Calculated properties

r2SCAN gives BaTiSn2O6 in No. 99 (remark: doubtful: it relaxed to a cell whose proportions differ from the given one's by over 8%) a calculated minimum direct energy gap of 2.737 eV.

HSE06 gives Sn3GeO8 in C222 a calculated minimum direct energy gap of 3.377 eV, a harmonic average of the effective mass of holes over crystal directions of 3.002 m_e, a GH of 64.27 GPa, a Hill-averaged Young's modulus of 172.0 GPa, a ν_VRH of 0.338 and a longitudinal sound velocity vl (polycrystalline) of 6.577 km s⁻¹.

HSE06+D3(BJ) predicts that C22H12S2 in P21 (at 4 GPa) has a calculated minimum direct energy gap of 1.869 eV and a harmonic average of the effective mass of holes over crystal directions of 1.720 m_e.

GW (G0W0@PBE) predicts that CdTiO3 in Pnma (+1.6% uniaxial strain along [001], other dimensions held) has a calculated minimum direct energy gap of 3.513 eV and a median energy of optical excitations of 6.627 eV. Measurements on unstrained CdTiO3 (Pnma) find a band gap of 2.8 eV (powder, diffuse reflectance).

r2SCAN+D3(BJ) gives ZrTeSe4 in No. 12 (-1.5% (100) biaxial strain) a calculated minimum direct energy gap of 0.716 eV.

r2SCAN gives chalcopyrite ZnSiP2 (biaxially strained by +1.6% in the (001) plane, cell otherwise fixed) a calculated minimum direct energy gap of 1.520 eV. Experiment gives unstrained ZnSiP2 (I-42d) a smallest direct gap of 2.96 eV (298 K).

HSE06+D3 gives HfOBr2 in No. 160 (pressurized to 0.5 GPa) a calculated minimum direct energy gap of 3.478 eV.

HSE06+D3(BJ) gives Pt5PdS12 in No. 12 (keeping the Pt5PdSe12 lattice) a calculated minimum direct energy gap of 1.520 eV.

CAM-B3LYP predicts that Mg2HgS2Te in No. 36 has a calculated minimum direct energy gap of 5.130 eV.

HSE06+D3 gives C8H4P2 in No. 14 a calculated minimum direct energy gap of 2.763 eV and a harmonic average of the effective mass of holes over crystal directions of 1.599 m_e.

HSE06+D3 gives C4O2S4 in P21/c a calculated minimum direct energy gap of 3.579 eV and a harmonic average of the effective mass of holes over crystal directions of 4.104 m_e.

vdW-DF3-opt1 predicts that ordered BiSbTe1.5S1.5 in No. 6 has a calculated minimum direct energy gap of 0.208 eV.

mBJ gives ordered Si0.5Ge0.5C in No. 156 (pressurized to 2 GPa) a calculated minimum direct energy gap of 4.194 eV.

SOGGA predicts that ordered Ga0.75Al0.25Se0.625S0.375 in No. 156 (pressurized to 3 GPa) has a calculated minimum direct energy gap of 1.386 eV.

WC predicts that BaFBr in No. 129 (keeping the BaFCl lattice) has a calculated minimum direct energy gap of 4.463 eV. Measurements on unstrained BaFBr (P4/nmm) find an optical gap of 7.6 eV (excitation spectrum threshold).

HSE06 predicts that C8H28F10N4O2Ti2 in No. 14 (remark: not the ground state) has a calculated minimum direct energy gap of 2.231 eV and a largest local magnetic moment (spin contribution) of 0.000 Bohr magnetons.

PBE0 predicts that α-AgSbS2 in No. 15 (initial symmetry C2/c) has a calculated minimum direct energy gap of 2.966 eV. Experiment gives it a band gap of 1.7 eV (miargyrite).

r2SCAN0 gives SnNb2O6 in C2/c a calculated minimum direct energy gap of 3.539 eV and a median energy of optical excitations of 7.689 eV.

HSE06+D3 predicts that thiourea (CH4N2S) phase VI (pressurized to 2 GPa) has a calculated minimum direct energy gap of 4.427 eV and a harmonic average of the effective mass of holes over crystal directions of 1.712 m_e.

HSE06 gives ZnCd4Se2Te3 in Cm (on the lattice of ZnHg4Se2Te3) a calculated minimum direct energy gap of 1.216 eV.

TASK gives B2PSb in No. 122 a calculated minimum direct energy gap of 1.253 eV.

v2-sregTM gives Fr3KBr4 in Cmmm (-1.5% uniaxial strain along [010]) a calculated minimum direct energy gap of 3.878 eV.

GW (G0W0@PBE) predicts that CaZn2O3 in No. 156 (pressurized to 6 GPa) has a calculated minimum direct energy gap of 2.477 eV.

AK13 gives C30H18 in No. 15 (pressurized to 2 GPa) a calculated minimum direct energy gap of 1.295 eV.

HSE06 gives CaMg5Se6 in C2/m a calculated minimum direct energy gap of 3.386 eV.

r2SCAN predicts that wolframite-type ZnWO4 (-1% (010) biaxial strain) has a calculated minimum direct energy gap of 3.259 eV.

r2SCAN predicts that Ba2CdN2 in No. 139 (uniaxial [110] strain of +0.5%) has a calculated minimum direct energy gap of 0.645 eV.

HSE06 predicts that Cs2HgTe2 in C2/m has a calculated minimum direct energy gap of 2.410 eV.

HSE06+D3(BJ) predicts that CCl2F3I in No. 64 (uniaxial [001] strain of -2.4%) has a calculated minimum direct energy gap of 3.434 eV and a harmonic average of the effective mass of holes over crystal directions of 1.385 m_e.

HSE06 gives ordered Ge3Sn0.5Si1.5C3 in No. 6 (+2% (001) biaxial strain) a calculated minimum direct energy gap of 0.782 eV and an average in-plane stress (tensile positive) of 7.012 GPa.

r2SCAN+rVV10 predicts that LiNbO3-type MgTiO3 (biaxially strained by +2% in the (0001) plane, cell otherwise fixed) has a calculated minimum direct energy gap of 3.994 eV. In experiments on unstrained MgTiO3 (R-3), the band gap is 3.7 eV (298 K).

MN15-L gives Mg2Sc2O5 in P63/mmc (-4.5% uniaxial strain along [1-100]) a calculated minimum direct energy gap of 4.246 eV.